orthorhombic HfGeTe4 (space group Cmc2_1), (010)-plane biaxial strain: +1.5% by PBE+D3(BJ) → atomic volume 28.5 A^3/atom [lab value: unstrained HfGeTe4 (Cmc21): volume 29.03 Å³/atom (290 K, diffraction)]
KScZr2O6 (space group Amm2), at 8 GPa by PBEsol → atomic volume 13.2 A^3/atom
monoclinic ordered SrGa1.5Al2.5 (space group P2), at 1 GPa by PBEsol → atomic volume 21.0 A^3/atom
trigonal YAl2BSb4 (space group P3m1) by PET-OMAD-S (machine-learned potential) → atomic volume 27.8 A^3/atom